Calculated properties

ordered Mg0.4Zn0.6O in I-4m2, #119, -1% (001) biaxial strain / PBEsol / computed direct band gap 1.312 eV; vs experiment: Mg0.4Zn0.6O (alloy, wurtzite, P63mc): optical gap 4.35 eV (film, 298 K, direct-gap plot, excitonic edge, barrier layer, optical transmittance)
ordered BeS0.5Se0.5 in I-42d, #122, under uniaxial strain of +0.8% in the [100] direction / r2SCAN+D3(BJ) / computed direct band gap 3.244 eV
orthorhombic GeSe, uniaxial ε_[010] = +1%, ε_⊥ = 0 / TM / computed direct band gap 1.020 eV; vs experiment: unstrained GeSe (orthorhombic layered, Pnma): smallest direct gap 1.21 eV (300 K, photoreflectance)
TeO3 in R-3c / SOGGA11-X / computed direct band gap 5.157 eV
Al2PAs in P-4m2, -2.4% uniaxial strain along [001] / PBEsol / computed direct band gap 1.161 eV
SSeZr in P3m1, #156, P = 1.5 GPa / GFN1-xTB (tight binding) (remark: doubtful: it relaxed to a cell whose proportions differ from the given one's by over 8%) / computed direct band gap 0.206 eV
half-Heusler GeInLi in F-43m, #216 / LAK / computed direct band gap 0.319 eV
Br6Cs2LiSb in Fm-3m, #225 / HSE06 / computed direct band gap 3.465 eV
magnesium zinc phosphide MgZn2P2 in P-3m1, #164 / evGW0@r2SCAN / computed direct band gap 2.286 eV
rock-salt MgSe in Fm-3m, #225 / HSE06 / computed direct band gap 3.569 eV; vs experiment: MgSe (zincblende, F-43m): band gap 4.0 eV
SSe3Sn5Te in I4mm, #107, constrained to the Pb5SSe3Te lattice / rVV10 / computed direct band gap 0.356 eV
ordered Mg0.8Zn0.2S in I-4m2, #119 / HSE06 / computed direct band gap 4.155 eV
barium lanthanum tin oxide BaLa2SnO6 in R3, #146 / HSEsol+SOC / computed direct band gap 5.118 eV / harmonic average of the effective mass of holes over crystal directions 1.936 m₀
Rb2CdF2Cl2 in I4/mmm / DD-RSH-CAM+SOC / computed direct band gap 8.077 eV
Sn2PtS4Se2 in C2/m / GW (G0W0 from HSE06) / computed direct band gap 2.228 eV
CdMg3STe3 in R3m, #160 / B1WC / computed direct band gap 2.504 eV